CaCo2Al4Si3 (P-3m1), (0001) face, ISPIN = 1 by DFT-r2SCAN => specific surface energy 1.2 J m-2
LiBiCr2O8 (R3), (11-20) surface by r2SCAN+rVV10 => ionization potential (semilocal DFT) 7.47 eV, E_vac − E_CBM (semilocal DFT) 5.19 eV
Pd3Ga4Sn3 (Im-3m) by r2SCAN+rVV10 => magnetization M 0.0 Bohr magnetons per atom
Ta6Nb2Hg3C4 (P-3m1) by DFT-r2SCAN => density 13.72 g/cm³, signed distance to the hull of all other phases (positive above) 46 meV per atom, cohesive energy 6.65 eV per atom, density of states at the Fermi level 0.46 per eV per atom
Mg3TeO6 (R-3) by DFT-r2SCAN => modulus of rigidity (G) 77 GPa, tensile modulus 194 GPa
AgTaO3 (R-3c) by r2SCAN+rVV10 => V/N 12 A^3/atom [expt.: AgTaO3 (R3c): volume 12.10 Å³/atom (diffraction)]
Zr4FeAl3 (P1) by DFT-r2SCAN => heat of formation -0.4 eV per atom
PaRh3Be (Pm-3m), (211) face by DFT-r2SCAN => E_vac − EF 4.2 eV
ThBrF3 (Pnma) by r2SCAN+rVV10 => density 7.38 g/cm³, signed distance to the hull of all other phases (positive above) -2 meV per atom, cohesive energy 5.93 eV per atom
rock-salt HfN (Fm-3m) by DFT-r2SCAN => heat of formation -1.9 eV per atom [expt.: formation enthalpy -373.6 kJ/mol, or -1.936 eV/atom (298 K, Kubaschewski thermochemical tables)]
BaPt2 (P6/mmm), (0001) face by r2SCAN+rVV10 => E_vac − EF 1.6 eV
Ruddlesden–Popper Na2La2Ti3O10 by DFT-HSE06 => calculated bandgap energy 3.7 eV [expt.: band gap 3.5 eV (powder)]
YSbSe (I4/mmm) by r2SCAN+rVV10 => V/N 25 A^3/atom
Si with 5% Ge, doped with 10^16.1 cm⁻³ In, grown at 580 °C by VASP (PBEsol) => log₁₀ of the hole density in cm⁻³ 16.41, acceptor transition level relative to the VBM 0.0710 eV, supersaturation (μ − μ_sat) 0.313 eV
perovskite KMgF3 (Pm-3m) by DFT-r2SCAN => bulk modulus 78 GPa [expt.: bulk modulus 75.6 GPa (perovskite, single crystal, 298 K, adiabatic, ultrasonic pulse)]
BaPb4Cl10 (R-3m) by r2SCAN+rVV10 => density 5.06 g/cm³, signed distance to the hull of all other phases (positive above) 34 meV per atom, cohesive energy 3.59 eV per atom
GdSbO2Br2 (P4mm) by r2SCAN+rVV10 => V/N 20 A^3/atom
Ta4N5 (I4/m), (100) surface by r2SCAN+rVV10 => E_vac − EF 3.8 eV
WS2:Ta (N_Ta = 10^18 cm⁻³, T_growth = 600 °C, anion share = 0.1) by VASP (PBEsol with hybrid band edges) => log₁₀ of the hole density in cm⁻³ 16.84, supersaturation (μ − μ_sat) -0.771 eV
Ba3AsO (Cmcm) by r2SCAN+rVV10 => heat of formation -1.7 eV per atom
CsPaO3 (Pm-3m), (100) face by DFT-r2SCAN => specific surface energy 0.8 J m-2
IrTeI (P3m1) by vdW-DF-cx => V/N 27 A^3/atom
TlYO2Br2 (P21/m) by DFT-HSE06 => calculated smallest direct band-gap energy Eg,dir 2.90 eV
Rb3YAs2 (Ibam) by DFT-HSE06 => calculated smallest direct band-gap energy Eg,dir 1.29 eV
Lu3NiGa (C2/m) by DFT-r2SCAN => V/N 22 A^3/atom
CsPt2Si2 (I4/mmm) by DFT-PBE => calculated bandgap energy 0.0 eV
NaVO2(OH)2 (Fdd2) by DFT-r2SCAN => electron self-trapping energy 1.35 eV, energy of the self-trapped electron level below the conduction band edge 3.59 eV, depth of the small electron polaron state localised on vanadium 3.59 eV
Pt3CuB (P3m1), (0001) face by DFT-r2SCAN => specific surface energy 1.5 J m-2
TbMgNi2Sb2 (P-4m2) by DFT-r2SCAN (remark: 4f moments left out) => magnetization M 0.0 Bohr magnetons per atom
ThGa2 (P4/nmm), (112) surface by DFT-PBE => specific surface energy 1.0 J m-2
CeTe (Fm-3m) by DFT-PBE => magnetization M 0.0 Bohr magnetons per atom
InHf3S6 (P-31m) by DFT-r2SCAN => magnetization M 0.0 Bohr magnetons per atom